Simulation summary

compound & space group & system & method & remark & result & experiment \\
\hline
Be2Zn2STe3 & Pmm2 & - & DFT (r2SCAN) & - & V/N 23.2 Å³/atom & - \\
Cs2PoBrCl5 & I4mm, #107 & - & r2SCAN+D3(BJ)-ATM & without LO-TO splitting & ω_max(Γ) 279 cm^-1 & - \\
InAl5Sb6 & C222, #21 & - & DFT (r2SCAN) & - & theoretical min. direct gap 1.468 eV & - \\
MgAl2Se4 & I-4, #82 & - & vdW-DF3-opt2 & doubtful & hole effective mass mh* harmonically averaged over directions 0.498 m_0 & - \\
Nb4V3Mo2 & P-3m1 & - & DFT-PBEsol & - & elastic stiffness c33 273.1 GPa; elastic stiffness c44 63.60 GPa; isotropic Poisson ratio (VRH) 0.389; longitudinal wave velocity of the polycrystalline aggregate 5.626 km/s; aggregate shear-wave velocity VS 2.401 km/s; elastic-constant Debye temperature TD 323.9 K & - \\
MgHg3S4 & P3m1, #156 & +4.5% shear strain between [1-100] and [0001] & MACE-MPA-0 (machine-learned potential) & - & softest optical mode frequency at q = 0 (negative if unstable) 22.34 cm^-1 & - \\
Sn4Te5S & C2/m & - & rVV10 & - & near-Fermi-level density of states (DOS, window half-width ≈ 0.4 eV) 0.496 states/eV per atom; modulus of rigidity (Hill average) 12.90 GPa; modulus of elasticity (Hill average) 34.64 GPa; highest Gamma-point phonon wavenumber of the calculated cell 157.0 cm^-1; isotropic Poisson ratio (VRH) 0.342 & - \\
gamma-GaSe & - & +0.8% uniaxial strain along [11-20] & PET-MAD-S 1.6+D3(BJ) (machine-learned potential) & - & V/N 24.5 Å³/atom & unstrained GaSe (P63/mmc): volume = 24.13 Å³/atom (diffraction) \\